compound  space group  case  theory  calculated band gap [eV]  experimental value
WC-type NbN  P-6m2  +2% biaxial strain in the (0001) plane, other dimensions held  PBE  0.00  unstrained NbN (Fm-3m): band gap = 0 eV (a metal, no gap)